Relaxed structures from a DFT study of Au on Nb's site in Nb2O5 (C2/c)

They can include metastable forms and reference structures, such as a clean host or a free molecule. Learned potentials proposed many of the starting structures, and made any amorphous part.

A periodic cell (AuNb19O50, charge +1, net moment 1 μB), relaxed in HSE06 with forces of up to 0.13 eV/Å left:
70
Lattice="6.3972 -7.3394 0.0298 -7.8231 -2.4465 5.3619 -4.9713 -7.3394 -5.4214" pbc="T T T"
Nb -3.503 -11.05 -4.085
Nb -0.641 -13.519 -4.047
O -5.279 -6.847 -4.048
Au -3.454 -6.133 -3.815
O -1.712 -15.009 -3.388
O -1.734 -10.117 -3.371
O 2.154 -11.964 -2.819
O -4.233 -9.53 -2.825
O -0.724 -12.478 -2.589
O -7.142 -10.052 -2.607
O -0.754 -7.585 -2.562
O -3.234 -11.882 -2.047
O 3.161 -9.461 -1.996
O -3.256 -6.957 -2.026
Nb -4.193 -13.356 -1.376
Nb -1.405 -10.953 -1.395
Nb -7.843 -8.554 -1.406
O -6.053 -7.905 -1.365
O -6.019 -12.834 -1.335
Nb 2.179 -10.964 -1.284
O 0.384 -10.335 -1.331
Nb -4.275 -8.586 -1.336
Nb -1.364 -6.062 -1.326
Nb 2.207 -6.086 -1.309
O 0.4 -5.422 -1.317
O -2.54 -14.39 -0.669
O -8.843 -11.897 -0.694
O -2.44 -9.455 -0.715
O -2.432 -4.558 -0.697
O 3.974 -7.006 -0.649
O -5.012 -15.114 -0.196
O -4.947 -10.071 -0.146
O 1.472 -7.587 -0.099
O -4.932 -5.155 -0.133
O 1.458 -2.705 -0.122
O -7.804 -14.434 0.092
O -1.485 -11.986 0.083
O -7.849 -9.52 0.084
O -1.451 -7.078 0.118
O -1.446 -2.189 0.11
O -3.944 -2.786 0.636
O -3.989 -12.6 0.666
O -10.366 -10.122 0.652
O -3.944 -7.67 0.658
O 2.486 -5.212 0.703
O -6.766 -11.655 1.338
Nb -8.574 -11.014 1.313
O -0.346 -9.217 1.34
Nb -2.156 -8.607 1.343
O -6.752 -6.776 1.308
Nb -8.529 -6.123 1.259
Nb -4.941 -6.145 1.347
Nb -2.134 -3.712 1.334
Nb -4.97 -11.057 1.354
Nb 1.446 -8.579 1.376
O -0.344 -4.341 1.354
O -3.164 -10.13 1.99
O -9.536 -7.713 1.977
O -3.144 -5.223 2.004
O -5.635 -9.529 2.574
O 0.755 -7.077 2.607
O -5.639 -4.637 2.571
O -2.17 -7.6 2.803
O -8.579 -5.171 2.759
O -4.636 -7.005 3.373
O -4.659 -2.116 3.351
Nb -2.861 -10.987 4.026
O -1.076 -10.351 4
Nb -2.867 -6.081 4.049
Nb -5.684 -3.618 4.036

A periodic cell (AuNb19O50), relaxed in HSE06 with forces of up to 0.13 eV/Å left:
70
Lattice="6.3972 -7.3394 0.0298 -7.8231 -2.4465 5.3619 -4.9713 -7.3394 -5.4214" pbc="T T T"
Nb -0.626 -13.517 -4.066
O -5.259 -6.811 -4.099
Nb -3.514 -11.09 -4.044
Au -3.434 -6.09 -3.857
O -1.696 -15.021 -3.408
O -1.739 -10.121 -3.372
O 2.163 -11.946 -2.837
O -4.235 -9.551 -2.81
O -0.712 -12.501 -2.597
O -7.13 -10.054 -2.627
O -0.758 -7.587 -2.569
O -3.224 -11.942 -1.992
O 3.149 -9.452 -1.992
O -3.255 -6.963 -2.044
O -6.057 -12.766 -1.38
Nb -1.497 -11.021 -1.394
O 0.345 -10.377 -1.36
Nb -7.841 -8.541 -1.396
O -6.033 -7.909 -1.377
Nb -4.299 -13.545 -1.266
Nb 2.129 -10.951 -1.299
Nb -4.261 -8.57 -1.344
Nb -1.388 -6.064 -1.332
Nb 2.197 -6.079 -1.313
O 0.387 -5.434 -1.325
O -2.4 -14.35 -0.676
O -8.851 -11.885 -0.696
O -2.444 -9.46 -0.7
O 3.971 -7.003 -0.662
O -2.44 -4.567 -0.711
O -4.947 -14.96 -0.182
O -4.944 -10.054 -0.133
O 1.469 -7.605 -0.116
O -4.936 -5.157 -0.137
O 1.468 -2.714 -0.075
O -7.84 -14.412 0.08
O -1.448 -11.961 0.141
O -7.837 -9.524 0.085
O -1.456 -7.081 0.114
O -1.452 -2.186 0.109
O -10.352 -10.105 0.64
O -3.953 -2.793 0.626
O -3.955 -12.571 0.69
O -3.943 -7.666 0.662
O 2.471 -5.235 0.701
O -6.768 -11.656 1.334
Nb -4.971 -11.055 1.349
Nb -8.582 -11.025 1.312
O -0.343 -9.216 1.349
Nb -2.148 -8.612 1.34
O -6.738 -6.781 1.333
Nb -8.511 -6.116 1.265
Nb -4.935 -6.143 1.349
O -0.358 -4.352 1.332
Nb -2.144 -3.709 1.322
Nb 1.455 -8.564 1.381
O -3.158 -10.127 1.999
O -9.519 -7.701 1.963
O -3.16 -5.222 2.002
O -5.635 -9.524 2.571
O 0.765 -7.094 2.59
O -5.644 -4.638 2.591
O -2.17 -7.594 2.796
O -8.572 -5.173 2.777
O -4.649 -7.005 3.366
O -4.644 -2.125 3.355
Nb -2.865 -10.988 4.02
O -1.079 -10.352 4.013
Nb -2.864 -6.06 4.036
Nb -5.681 -3.616 4.058

A periodic cell (AuNb19O50, charge -1, net moment 1 μB), relaxed in HSE06 with forces of up to 0.15 eV/Å left:
70
Lattice="6.3972 -7.3394 0.0298 -7.8231 -2.4465 5.3619 -4.9713 -7.3394 -5.4214" pbc="T T T"
Nb -0.637 -13.517 -4.063
O -5.305 -6.814 -4.104
Nb -3.517 -11.103 -4.036
Au -3.464 -6.086 -3.876
O -1.702 -15.022 -3.396
O -1.738 -10.147 -3.376
O 2.062 -11.795 -2.791
O -4.229 -9.541 -2.817
O -0.712 -12.498 -2.58
O -7.115 -10.059 -2.612
O -0.773 -7.588 -2.587
O -3.231 -11.936 -1.995
O 3.165 -9.406 -1.982
O -3.274 -6.955 -2.047
O -6.045 -12.76 -1.387
Nb -1.491 -11.029 -1.391
Nb -7.832 -8.543 -1.391
O -6.027 -7.903 -1.377
Nb -1.415 -6.056 -1.354
Nb -4.303 -13.553 -1.261
Nb 2.106 -10.907 -1.278
O 0.303 -10.32 -1.305
Nb -4.252 -8.562 -1.345
Nb 2.183 -6.081 -1.316
O 0.372 -5.443 -1.338
O -2.394 -14.351 -0.674
O -8.806 -11.932 -0.741
O -2.449 -9.452 -0.703
O 3.969 -7.002 -0.662
O -2.45 -4.553 -0.711
O -4.938 -14.959 -0.207
O -4.932 -10.045 -0.124
O 1.471 -7.612 -0.12
O -4.944 -5.134 -0.125
O 1.468 -2.758 -0.089
O -7.836 -14.426 0.085
O -1.454 -11.963 0.145
O -7.81 -9.525 0.085
O -1.459 -7.075 0.094
O -1.446 -2.184 0.113
O -10.246 -10.266 0.553
O -3.953 -12.576 0.693
O -3.94 -7.657 0.66
O 2.456 -5.247 0.697
O -3.937 -2.764 0.7
O -6.748 -11.667 1.308
Nb -8.599 -11.044 1.301
Nb -2.15 -8.618 1.321
O -6.74 -6.786 1.33
Nb -8.52 -6.124 1.279
O -0.362 -4.352 1.334
Nb -2.15 -3.708 1.332
Nb -4.979 -11.061 1.352
O -0.346 -9.214 1.355
Nb 1.452 -8.553 1.394
Nb -4.945 -6.132 1.352
O -3.143 -10.118 2.001
O -9.526 -7.674 1.962
O -3.141 -5.234 1.991
O -5.643 -9.524 2.567
O 0.767 -7.082 2.577
O -5.616 -4.665 2.594
O -2.156 -7.601 2.784
O -8.565 -5.165 2.784
O -4.645 -7.027 3.362
O -4.641 -2.125 3.369
Nb -2.863 -10.983 4.026
O -1.06 -10.362 4.022
Nb -2.842 -6.087 4.027
Nb -5.666 -3.626 4.077

A periodic cell (AuNb19O50, charge -2), relaxed in HSE06 with forces of up to 0.21 eV/Å left:
70
Lattice="6.3972 -7.3394 0.0298 -7.8231 -2.4465 5.3619 -4.9713 -7.3394 -5.4214" pbc="T T T"
Nb -0.729 -13.533 -4.089
O -5.684 -7.121 -4.068
Nb -3.559 -11.075 -4.049
Au -3.432 -6.167 -3.915
O -1.769 -10.106 -3.424
O -1.856 -15.035 -3.347
O 2.193 -11.967 -2.864
O -4.269 -9.531 -2.821
O -0.729 -12.496 -2.556
O -7.153 -10.014 -2.639
O -0.754 -7.582 -2.589
O -3.236 -6.99 -2.07
O -3.247 -11.919 -2.018
O 3.15 -9.442 -2.013
O -6.078 -12.754 -1.361
Nb -1.484 -11.053 -1.444
Nb 2.118 -10.964 -1.372
O 0.355 -10.338 -1.428
Nb -7.839 -8.501 -1.402
Nb -4.23 -8.54 -1.363
Nb -1.396 -6.034 -1.36
Nb -4.322 -13.575 -1.259
O -6.043 -7.908 -1.337
Nb 2.167 -6.072 -1.343
O 0.383 -5.432 -1.248
O -2.396 -14.309 -0.655
O -8.853 -11.912 -0.724
O -2.476 -9.432 -0.72
O 3.886 -6.994 -0.696
O -2.45 -4.563 -0.704
O -4.92 -14.97 -0.216
O -4.93 -5.129 -0.169
O -4.952 -10.045 -0.141
O 1.434 -7.625 -0.134
O 1.418 -2.705 -0.091
O -7.856 -14.44 0.073
O -1.395 -11.862 0.125
O -7.855 -9.519 0.064
O -1.472 -7.082 0.096
O -1.486 -2.199 0.072
O -10.31 -10.166 0.589
O -3.959 -7.639 0.649
O -3.976 -2.78 0.632
O -3.944 -12.553 0.696
O 2.347 -5.216 0.655
O -6.769 -11.661 1.294
Nb -8.593 -11.019 1.289
Nb -4.983 -11.036 1.336
Nb -2.159 -8.592 1.3
O -6.698 -6.722 1.302
Nb -8.509 -6.06 1.301
Nb -4.939 -6.106 1.33
O -0.406 -4.327 1.341
Nb -2.185 -3.678 1.312
O -0.381 -9.228 1.359
Nb 1.431 -8.567 1.372
O -3.203 -10.071 1.995
O -3.16 -5.202 2.005
O -9.169 -7.506 2.165
O -5.7 -9.516 2.537
O 0.689 -7.077 2.572
O -5.641 -4.619 2.586
O -2.187 -7.576 2.775
O -8.52 -4.988 2.759
O -4.668 -7.005 3.349
O -4.678 -2.123 3.375
Nb -2.86 -10.951 4.017
Nb -2.866 -6.075 4.031
O -1.083 -10.28 4.059
Nb -5.698 -3.599 4.069

A periodic cell (AuNb19O50, charge -3, net moment 1 μB), relaxed in HSE06 with forces of up to 0.20 eV/Å left:
70
Lattice="6.3972 -7.3394 0.0298 -7.8231 -2.4465 5.3619 -4.9713 -7.3394 -5.4214" pbc="T T T"
Nb -0.722 -13.516 -4.093
O -5.679 -7.119 -4.095
Nb -3.555 -11.072 -4.042
Au -3.503 -6.186 -3.969
O -1.836 -15.025 -3.351
O -1.742 -10.118 -3.438
O 2.12 -11.861 -2.829
O -4.238 -9.51 -2.836
O -0.706 -12.497 -2.554
O -7.141 -10.012 -2.63
O -0.768 -7.586 -2.592
O -3.218 -11.864 -2.062
O 3.157 -9.407 -2.011
O -3.238 -7.007 -1.937
O -6.081 -12.698 -1.403
Nb -1.481 -11.044 -1.437
O 0.328 -10.297 -1.386
Nb -7.835 -8.493 -1.408
Nb -4.229 -8.531 -1.353
Nb -1.445 -6.053 -1.363
Nb -4.339 -13.561 -1.294
Nb 2.102 -10.936 -1.348
O -6.045 -7.893 -1.342
Nb 2.147 -6.067 -1.348
O 0.362 -5.45 -1.278
O -8.82 -11.933 -0.771
O -2.407 -14.306 -0.673
O -2.461 -9.43 -0.701
O 3.892 -6.988 -0.706
O -2.456 -4.55 -0.698
O -4.962 -14.938 -0.368
O 1.445 -7.632 -0.154
O -4.939 -5.121 -0.153
O -4.94 -10.04 -0.129
O 1.432 -2.724 -0.108
O -7.84 -14.436 0.072
O -1.409 -11.881 0.12
O -7.838 -9.508 0.059
O -1.451 -7.066 0.12
O -1.483 -2.197 0.071
O -10.243 -10.271 0.525
O 2.357 -5.221 0.646
O -3.957 -12.563 0.674
O -3.961 -7.646 0.678
O -3.961 -2.756 0.686
O -6.756 -11.666 1.271
Nb -8.604 -11.018 1.278
Nb -4.991 -11.047 1.342
Nb -2.155 -8.6 1.294
O -6.719 -6.736 1.302
Nb -8.539 -6.082 1.295
Nb -4.958 -6.111 1.338
O -0.399 -4.312 1.333
Nb -2.19 -3.675 1.317
O -0.375 -9.228 1.369
Nb 1.428 -8.538 1.379
O -3.185 -10.076 1.996
O -3.15 -5.211 1.991
O -9.235 -7.526 2.141
O -5.697 -9.512 2.529
O 0.715 -7.019 2.494
O -5.626 -4.638 2.579
O -2.177 -7.583 2.774
O -8.539 -5.012 2.754
O -4.671 -7.01 3.347
O -4.678 -2.11 3.373
Nb -2.866 -10.947 4.017
O -1.076 -10.301 4.044
Nb -2.841 -6.08 4.015
Nb -5.685 -3.606 4.073

A periodic cell (AuNb19O50, charge -4), relaxed in HSE06 with forces of up to 0.13 eV/Å left:
70
Lattice="6.3972 -7.3394 0.0298 -7.8231 -2.4465 5.3619 -4.9713 -7.3394 -5.4214" pbc="T T T"
Au -4.347 -6.339 -4.554
Nb -0.628 -13.51 -4.076
Nb -3.511 -11.072 -4.037
O -5.739 -7.363 -3.626
O -1.721 -10.122 -3.438
O -1.828 -14.998 -3.327
O 2.128 -11.747 -2.802
O -4.198 -9.528 -2.82
O -0.703 -12.473 -2.598
O -7.102 -9.997 -2.613
O -0.771 -7.597 -2.576
O -3.186 -11.85 -2.059
O 3.173 -9.373 -1.996
O -3.234 -7.015 -1.838
O -6.063 -12.7 -1.41
Nb -1.469 -10.995 -1.395
Nb -7.809 -8.475 -1.402
Nb -4.229 -8.509 -1.354
Nb -1.531 -6.081 -1.403
Nb -4.303 -13.501 -1.322
Nb 2.12 -10.941 -1.316
O 0.318 -10.285 -1.34
Nb 2.127 -6.056 -1.306
O 0.359 -5.479 -1.317
O -6.042 -7.893 -1.169
O -8.786 -11.925 -0.806
O -2.353 -14.277 -0.699
O -2.445 -9.419 -0.685
O -2.444 -4.53 -0.681
O 3.993 -6.989 -0.646
O -4.833 -14.881 -0.379
O 1.497 -7.639 -0.158
O -4.914 -10.041 -0.125
O -4.94 -5.136 -0.139
O 1.459 -2.758 -0.123
O -7.866 -14.393 0.079
O -1.418 -11.904 0.116
O -7.857 -9.498 0.063
O -1.43 -7.039 0.132
O -1.451 -2.194 0.076
O -10.221 -10.323 0.491
O -3.948 -12.539 0.672
O -3.945 -7.653 0.721
O 2.399 -5.252 0.68
O -3.928 -2.735 0.75
O -6.749 -11.643 1.26
Nb -8.633 -10.99 1.267
Nb -2.14 -8.579 1.304
O -6.743 -6.753 1.334
Nb -8.597 -6.159 1.298
Nb -2.168 -3.675 1.336
Nb -4.995 -11.036 1.352
O -0.353 -9.209 1.361
Nb 1.455 -8.518 1.404
Nb -4.981 -6.127 1.356
O -0.366 -4.302 1.351
O -3.146 -10.075 1.994
O -3.118 -5.214 1.983
O -9.36 -7.593 2.082
O 0.727 -6.985 2.47
O -5.653 -9.507 2.563
O -5.587 -4.657 2.572
O -2.142 -7.592 2.805
O -8.562 -5.091 2.753
O -4.661 -7.013 3.361
O -4.685 -2.097 3.371
Nb -2.888 -10.984 3.988
O -1.062 -10.372 3.964
Nb -2.841 -6.076 4
Nb -5.656 -3.605 4.075

A periodic cell (AuNb19O50, charge -2, net moment 2 μB), relaxed in HSE06 with forces of up to 0.15 eV/Å left:
70
Lattice="6.3972 -7.3394 0.0298 -7.8231 -2.4465 5.3619 -4.9713 -7.3394 -5.4214" pbc="T T T"
Nb -0.674 -13.517 -4.08
O -5.441 -6.906 -4.117
Nb -3.532 -11.082 -4.04
Au -3.483 -6.14 -3.914
O -1.743 -15.032 -3.392
O -1.734 -10.126 -3.41
O 2.097 -11.867 -2.801
O -4.226 -9.521 -2.83
O -0.713 -12.496 -2.58
O -7.129 -10.042 -2.621
O -0.768 -7.591 -2.588
O -3.214 -11.881 -2.04
O 3.159 -9.422 -1.996
O -3.237 -7.016 -1.911
O -6.068 -12.713 -1.412
Nb -1.498 -11.041 -1.407
Nb -7.831 -8.519 -1.401
O -6.035 -7.898 -1.362
Nb -4.329 -13.559 -1.295
Nb 2.1 -10.936 -1.31
O 0.321 -10.325 -1.344
Nb -4.24 -8.554 -1.34
Nb -1.437 -6.068 -1.345
Nb 2.162 -6.074 -1.331
O 0.364 -5.45 -1.328
O -8.817 -11.921 -0.756
O -2.401 -14.333 -0.687
O -2.446 -9.451 -0.685
O 3.938 -7 -0.685
O -2.446 -4.555 -0.7
O -4.954 -14.94 -0.348
O -4.935 -10.052 -0.12
O 1.463 -7.628 -0.148
O -4.939 -5.141 -0.134
O 1.456 -2.733 -0.1
O -7.842 -14.42 0.076
O -1.444 -11.946 0.128
O -7.823 -9.515 0.071
O -1.441 -7.068 0.129
O -1.463 -2.184 0.1
O -10.259 -10.246 0.546
O -3.959 -12.58 0.677
O -3.951 -7.666 0.695
O 2.414 -5.231 0.666
O -3.947 -2.769 0.684
O -6.756 -11.67 1.294
Nb -8.604 -11.027 1.289
Nb -2.151 -8.616 1.319
O -6.74 -6.773 1.323
Nb -8.542 -6.129 1.293
O -0.375 -4.329 1.327
Nb -2.169 -3.698 1.325
Nb -4.985 -11.067 1.351
O -0.354 -9.224 1.363
Nb 1.443 -8.545 1.381
Nb -4.958 -6.135 1.351
O -3.156 -10.115 2.002
O -9.433 -7.632 2.021
O -3.15 -5.227 1.99
O 0.766 -7.035 2.503
O -5.658 -9.523 2.55
O -5.624 -4.653 2.586
O -2.165 -7.598 2.789
O -8.559 -5.123 2.775
O -4.66 -7.016 3.357
O -4.659 -2.115 3.362
Nb -2.869 -10.972 4.02
O -1.072 -10.342 4.022
Nb -2.842 -6.075 4.019
Nb -5.675 -3.614 4.071

A periodic cell (AuNb19O50, charge +2, net moment 2 μB), relaxed in HSE06:
70
Lattice="6.3972 -7.3394 0.0298 -7.8231 -2.4465 5.3619 -4.9713 -7.3394 -5.4214" pbc="T T T"
Nb -3.446 -11.025 -4.09
Nb -0.66 -13.631 -3.993
O -5.323 -6.931 -3.976
Au -3.503 -6.189 -3.764
O -1.719 -15.017 -3.309
O -1.722 -10.112 -3.35
O -4.197 -9.545 -2.823
O 2.136 -12.033 -2.724
O -0.69 -12.456 -2.625
O -7.123 -10.025 -2.61
O -0.732 -7.581 -2.528
O -3.226 -11.916 -2.088
O 3.168 -9.465 -1.985
O -3.183 -7.071 -1.775
O -6.05 -12.659 -1.481
Nb -4.203 -13.313 -1.403
Nb -1.364 -10.974 -1.371
Nb -7.846 -8.55 -1.359
Nb 2.189 -10.987 -1.25
O 0.395 -10.331 -1.274
Nb -4.263 -8.621 -1.306
O -6.065 -7.923 -1.324
Nb -1.377 -6.077 -1.274
Nb 2.214 -6.054 -1.284
O 0.419 -5.43 -1.296
O -8.793 -11.945 -0.703
O -2.428 -9.502 -0.667
O -2.409 -4.538 -0.654
O -2.648 -14.43 -0.649
O 4.052 -6.944 -0.626
O -5.825 -14.757 -0.132
O -4.941 -10.093 -0.099
O -4.946 -5.167 -0.09
O 1.477 -2.698 -0.138
O -7.071 -14.535 -0.02
O 1.532 -7.543 -0.031
O -1.521 -12.049 0.062
O -7.847 -9.538 0.112
O -1.407 -2.121 0.103
O -1.402 -7.066 0.189
O -10.356 -10.141 0.626
O -4.059 -12.663 0.655
O -3.959 -7.696 0.724
O 2.658 -5.14 0.661
O -3.925 -2.768 0.655
Nb -8.618 -10.975 1.342
O -0.351 -9.251 1.331
Nb -2.175 -8.607 1.335
O -6.823 -6.836 1.283
Nb -8.628 -6.162 1.278
Nb -5.06 -6.208 1.343
O -0.289 -4.312 1.323
Nb -2.026 -3.552 1.254
O -6.79 -11.675 1.353
Nb -5.032 -11.081 1.398
Nb 1.406 -8.611 1.395
O -3.157 -10.141 2.031
O -9.583 -7.727 2.014
O -3.096 -5.181 1.964
O -5.616 -9.533 2.619
O 0.716 -7.111 2.646
O -5.621 -4.674 2.587
O -2.141 -7.594 2.797
O -8.591 -5.166 2.751
O -4.589 -6.985 3.368
O -4.652 -2.14 3.355
Nb -2.843 -5.844 3.687
Nb -2.853 -10.922 3.956
O -1.067 -10.312 3.984
Nb -5.689 -3.62 4.042

A periodic cell (AuNb19O50, charge +4, net moment 2 μB), relaxed in DD-RSH-CAM with forces of up to 0.27 eV/Å left:
70
Lattice="6.3972 -7.3394 0.0298 -7.8231 -2.4465 5.3619 -4.9713 -7.3394 -5.4214" pbc="T T T"
Nb -3.424 -11.01 -4.078
Nb -0.731 -13.629 -3.956
O -5.364 -6.934 -3.83
Au -3.625 -6.097 -3.649
O -1.736 -15.017 -3.256
O -1.7 -10.09 -3.345
O -4.195 -9.538 -2.817
O 2.038 -11.983 -2.673
O -0.735 -12.448 -2.621
O -7.154 -10.029 -2.625
O -0.725 -7.565 -2.57
O -3.223 -11.9 -2.113
O 3.192 -9.462 -1.974
O -3.237 -6.986 -1.953
Nb -4.167 -13.31 -1.418
O -6.018 -12.763 -1.45
Nb -1.365 -10.97 -1.364
Nb -7.902 -8.595 -1.363
O 0.39 -10.334 -1.256
Nb -4.297 -8.665 -1.298
O -6.116 -8.04 -1.257
Nb 2.25 -6.061 -1.297
Nb -1.344 -6.036 -1.331
O 0.438 -5.446 -1.3
Nb 2.199 -10.916 -1.175
O -2.65 -14.443 -0.656
O -8.784 -11.981 -0.727
O -2.461 -9.495 -0.697
O 4.081 -6.924 -0.606
O -2.399 -4.523 -0.646
O -4.935 -10.12 -0.111
O -4.928 -5.171 -0.084
O 1.541 -2.586 -0.068
O 1.568 -7.528 -0.016
O -5.697 -14.846 0.061
O -6.934 -14.639 0.062
O -1.536 -12.039 0.056
O -8.084 -9.602 0.117
O -1.466 -7.078 0.084
O -1.403 -2.094 0.109
O -4.028 -12.637 0.637
O -3.959 -7.703 0.641
O -3.928 -2.754 0.645
O -10.517 -10.017 0.698
O 2.667 -5.122 0.658
O -6.843 -6.834 1.245
Nb -2.003 -3.528 1.234
O -0.366 -9.213 1.286
Nb -2.169 -8.578 1.279
Nb -5.073 -6.251 1.289
Nb -8.629 -6.136 1.264
O -0.258 -4.26 1.311
O -6.706 -11.698 1.426
Nb -8.439 -11.065 1.383
Nb -4.913 -11.059 1.411
Nb 1.379 -8.577 1.395
O -3.151 -10.128 2.015
O -9.67 -7.682 2.038
O -3.07 -5.168 1.978
O -5.649 -4.717 2.509
O -5.582 -9.536 2.623
O 0.731 -7.113 2.638
O -8.6 -5.157 2.727
O -2.149 -7.599 2.758
O -4.585 -6.996 3.327
O -4.682 -2.179 3.331
Nb -2.82 -5.874 3.637
Nb -5.654 -3.716 3.939
Nb -2.82 -10.907 3.964
O -1.039 -10.378 3.957

A periodic cell (AuNb19O50, charge +3, net moment 1 μB), relaxed in DD-RSH-CAM with forces of up to 0.16 eV/Å left:
70
Lattice="6.3972 -7.3394 0.0298 -7.8231 -2.4465 5.3619 -4.9713 -7.3394 -5.4214" pbc="T T T"
Nb -3.435 -11.029 -4.081
Nb -0.685 -13.642 -3.962
O -5.321 -6.976 -3.877
Au -3.558 -6.176 -3.699
O -1.723 -15.004 -3.291
O -1.732 -10.095 -3.338
O -4.212 -9.574 -2.796
O 2.086 -12.039 -2.685
O -0.708 -12.451 -2.633
O -7.141 -10.012 -2.639
O -0.731 -7.551 -2.552
O -3.219 -11.923 -2.102
O 3.155 -9.472 -2.003
O -3.201 -7.021 -1.976
Nb -4.168 -13.325 -1.407
O -6.024 -12.757 -1.433
Nb -1.374 -10.963 -1.38
Nb -7.873 -8.581 -1.368
O 0.387 -10.355 -1.271
Nb -4.307 -8.669 -1.295
O -6.085 -7.976 -1.31
Nb 2.249 -6.061 -1.272
Nb -1.343 -6.031 -1.318
O 0.441 -5.44 -1.282
Nb 2.191 -10.96 -1.216
O -8.783 -11.965 -0.708
O -2.449 -9.488 -0.69
O -2.413 -4.528 -0.654
O -2.649 -14.435 -0.643
O 4.079 -6.929 -0.607
O -4.947 -10.093 -0.098
O -4.939 -5.149 -0.056
O 1.51 -2.689 -0.109
O -5.647 -14.9 0.013
O -6.884 -14.678 0.044
O -1.545 -12.035 0.046
O 1.557 -7.533 -0.014
O -7.893 -9.557 0.097
O -1.471 -7.066 0.093
O -1.424 -2.106 0.076
O -4.056 -12.637 0.649
O -3.936 -2.754 0.638
O -10.395 -10.105 0.668
O -3.97 -7.673 0.665
O 2.677 -5.143 0.666
Nb -2.016 -3.52 1.227
Nb -8.632 -10.962 1.346
O -0.374 -9.198 1.295
Nb -2.199 -8.582 1.297
O -6.841 -6.794 1.272
Nb -5.078 -6.206 1.34
Nb -8.645 -6.126 1.254
O -0.285 -4.272 1.317
O -6.796 -11.631 1.363
Nb -5.041 -11.078 1.41
Nb 1.38 -8.598 1.395
O -3.155 -10.111 2.028
O -9.633 -7.701 2.022
O -3.075 -5.157 1.995
O -5.586 -9.535 2.641
O 0.733 -7.119 2.646
O -5.615 -4.686 2.602
O -8.617 -5.151 2.727
O -2.153 -7.583 2.764
O -4.663 -2.154 3.345
O -4.576 -6.995 3.357
Nb -2.823 -5.856 3.66
Nb -2.836 -10.906 3.933
O -1.057 -10.357 3.982
Nb -5.667 -3.65 4.044

A periodic cell (AuNb19O50, charge +2), relaxed in DD-RSH-CAM with forces of up to 0.20 eV/Å left:
70
Lattice="6.3972 -7.3394 0.0298 -7.8231 -2.4465 5.3619 -4.9713 -7.3394 -5.4214" pbc="T T T"
Nb -3.452 -11.023 -4.071
Nb -0.657 -13.575 -4.024
O -5.323 -6.95 -3.913
Au -3.584 -6.113 -3.776
O -1.691 -14.973 -3.329
O -1.737 -10.081 -3.346
O -4.211 -9.56 -2.797
O 2.073 -12.012 -2.704
O -0.715 -12.431 -2.642
O -7.135 -10.012 -2.642
O -0.739 -7.54 -2.587
O -3.235 -11.932 -2.084
O 3.152 -9.478 -1.993
O -3.209 -7.005 -2.024
Nb -4.176 -13.35 -1.374
O -6.007 -12.736 -1.427
Nb -1.377 -10.97 -1.392
Nb -7.852 -8.557 -1.4
O 0.386 -10.357 -1.267
Nb -4.269 -8.612 -1.32
O -6.062 -7.96 -1.323
Nb -1.376 -6.055 -1.337
Nb 2.22 -6.08 -1.282
O 0.412 -5.454 -1.303
Nb 2.188 -10.964 -1.22
O -8.773 -12.001 -0.671
O -2.444 -9.485 -0.706
O -2.43 -4.553 -0.654
O -2.61 -14.423 -0.647
O 4.028 -6.984 -0.618
O -5.684 -14.95 -0.068
O -4.934 -10.065 -0.107
O 1.499 -2.679 -0.093
O -7.039 -14.576 0.044
O -1.526 -12.028 0.046
O 1.532 -7.536 -0.019
O -4.906 -5.141 -0.026
O -7.89 -9.546 0.061
O -1.469 -7.084 0.076
O -1.444 -2.179 0.08
O -4.026 -12.609 0.647
O -10.4 -10.074 0.621
O -3.949 -7.669 0.671
O 2.658 -5.125 0.655
O -3.932 -2.765 0.655
Nb -8.609 -10.965 1.317
O -0.356 -9.202 1.302
Nb -2.194 -8.609 1.309
O -6.79 -6.763 1.31
Nb -8.598 -6.13 1.259
O -0.3 -4.28 1.336
Nb -2.076 -3.647 1.303
O -6.789 -11.597 1.357
Nb -5.005 -11.056 1.377
Nb 1.398 -8.594 1.403
Nb -5.005 -6.178 1.395
O -3.164 -10.123 2.015
O -9.641 -7.667 1.98
O -3.063 -5.218 2.088
O -5.6 -9.536 2.623
O -5.597 -4.674 2.637
O 0.749 -7.119 2.654
O -8.613 -5.159 2.732
O -2.136 -7.599 2.752
O -4.652 -2.137 3.338
O -4.578 -7.027 3.39
Nb -2.783 -5.982 3.872
Nb -2.87 -10.97 3.991
O -1.072 -10.382 3.978
Nb -5.697 -3.607 4.066
